Calculated properties

Compound & Space group & Case & Theory & Remark & Result & lab value \\
\hline
LiFeI4 & - & sheet & DFT (PBE) & - & calculated band gap 0.0 eV & - \\
B4N3P & R-3m & +3% shear strain between [1-100] and [11-20] & GLLB-SC & - & hole mass (harmonic mean over directions) 1.193 m_e & - \\
NbMoO$_{4}$ & Cmmm & - & r2SCAN+D3(BJ) & - & density of states within about 0.2 eV of the Fermi level 0.566 states/eV per atom & - \\
MnFeNi & P3m1 & +3.6% shear strain between [0001] and [1-100] & PET-OMAD-S (machine-learned potential) & - & energy relative to the unstrained cell 4.920 meV/atom; shear stress 4.353 GPa & - \\
cubic Ag$_{2}$O & - & - & DFT (PBE) & - & volume 19 Å³/atom & volume 17.98 Å³/atom (diffraction) \\
PdRuCo$_{8}$ & P2/m & -1% biaxial strain in the (010) plane & rev-vdW-DF2 & - & density of states within about 0.2 eV of the Fermi level 1.333 states/eV per atom; spin polarisation near the Fermi level -34.96 %; largest spin moment on one atom 1.670 μB & - \\
Ag$_{5}$PS$_{4}$Cl$_{2}$ & Amm2 & +1% uniaxial strain along [001] & PBE+D3 & doubtful & hole mass (harmonic mean over directions) 1.495 m_e & - \\
Ga3AlO6 & R3 & +2% biaxial strain in the (0001) plane, other dimensions held & DFT (PBE) & - & energy relative to the unstrained cell 11.60 meV/atom; mean in-plane stress, positive in tension 9.700 GPa & - \\
half-Heusler MgCuBi & F-43m & - & PET-OMAD-S (machine-learned potential) & without LO-TO splitting & highest zone-center phonon 193 cm-1 & - \\
YbSi & Cmcm & +0.8% uniaxial strain along [100] & r2SCAN meta-GGA & - & volume 23 Å³/atom & - \\
NaO$_{4}$I & I4$_{1}$/a & -1.2% uniaxial strain along [110] & HSE06@PBE & - & calculated band gap 4.0 eV & - \\
Ta$_{5}$N$_{6}$ & P6$_{3}$/mcm & +0.5% uniaxial strain along [11-20] & DFT (PBE) & doubtful & density of states within about 0.4 eV of the Fermi level 0.280 states/eV per atom & - \\
Ag$_{2}$Hg & P6/mmm & - & DFT (PBE) & - & bulk modulus 74 GPa & - \\
Pb$_{2}$NiB$_{2}$O$_{6}$ & P2$_{1}$/c & - & PBE+U & - & magnetic moment 0.0 μB/atom & - \\
BiGe$_{2}$SbTe$_{5}$ & P3m1 & - & r2SCAN+rVV10 & - & formation energy -0.1 eV/atom & - \\
Cu2ZnSnS4 & I-42m & +1.5% uniaxial strain along [001] & MACE-MPA-0 (machine-learned potential) & - & volume 20 Å³/atom & unstrained Cu2ZnSnS4 (I-4): volume 20.02 Å³/atom (293 K, diffraction) \\
Hf$_{9}$Mn$_{4}$P & P6$_{3}$/mmc & - & DFT (PBE) & - & magnetic moment 0.2 μB/atom & - \\
Fe$_{2}$O$_{3}$ & R$\bar{3}$c & +1% uniaxial strain along [1-100] & CHGNet 0.3.0 (machine-learned potential) & - & energy relative to the unstrained cell 0.459 meV/atom; uniaxial stress, positive in tension 1.362 GPa & - \\
Sn2Si3 & Cm & -2% biaxial strain in the (001) plane & DFT (PBEsol) & - & volume 25 Å³/atom & - \\
WMo$_{2}$Al & Ama2 & -1.2% uniaxial strain along [001] & MACE-MPA-0 (machine-learned potential) & - & volume 15 Å³/atom & - \\
Ni$_{3}$Cd$_{3}$S$_{4}$ & Pm & - & DFT (PBE) & doubtful & density of states within about 0.2 eV of the Fermi level 0.285 states/eV per atom & - \\
SbInSe2Te & - & sheet & PET-OMAD-S (machine-learned potential) & without LO-TO splitting & highest zone-center phonon 193 cm-1 & - \\
CrMoN$_{2}$ & P$\bar{3}$m1 & P-3m1 order with 12% unlike pairs & DFT (PBE) & doubtful & energy relative to the P3m1 order with 12% unlike pairs 1.020 meV/atom & - \\
Sn & Imma & -3% biaxial strain in the (001) plane & DFT (PBE) & doubtful & energy relative to the unstrained cell 18.89 meV/atom & - \\
MnFeCo$_{2}$Ni$_{4}$ & Pmm2 & +1% uniaxial strain along [001] & DFT (PBEsol) & - & volume 11 Å³/atom & - \\
CaPd$_{2}$P$_{2}$ & I4/mmm & +1% biaxial strain in the (001) plane & DFT (PBEsol) & - & density of states within about 0.2 eV of the Fermi level 0.353 states/eV per atom; energy relative to the unstrained cell 1.616 meV/atom; mean in-plane stress, positive in tension 1.568 GPa & - \\
NaYMn$_{2}$O$_{6}$ & P$\bar{6}$m2 & - & DFT (PBE) & - & magnetic moment 0.6 μB/atom & - \\
ordered Ta$_{0.5}$Nb$_{0.5}$Co$_{2}$ & P$\bar{6}$m2 & +1.6% biaxial strain in the (0001) plane, other dimensions held & DFT (PBE) & - & density of states within about 0.4 eV of the Fermi level 1.510 states/eV per atom; spin polarisation near the Fermi level -11.28 %; largest spin moment on one atom 1.046 μB; mean in-plane stress, positive in tension 7.516 GPa & - \\
NbZr$_{2}$Al$_{3}$N$_{6}$ & P3m1 & - & r2SCAN meta-GGA & - & formation energy -1.4 eV/atom & - \\
Ga$_{6}$AlSb$_{7}$ & Imm2 & - & MACE-MPA-0 (machine-learned potential) & - & volume 30 Å³/atom & - \\
FeSn2 & Fmmm & - & DFT (PBEsol) & - & density of states within about 0.4 eV of the Fermi level 0.551 states/eV per atom; largest spin moment on one atom 1.675 μB & FeSn2 (tetragonal, I4/mcm): ordered moment 1.6 μB (for Fe, neutron diffraction) \\
Ge$_{3}$C$_{5}$ & Cm & at 6 GPa & rev-vdW-DF2 & - & lattice constant a 11.45 Å; lattice constant b 3.080 Å; lattice constant c 5.322 Å; density 4.944 g/cm³; mean distance to the nearest neighbour 1.610 Å; shortest distance from C to its first shell of neighbours 1.353 Å & - \\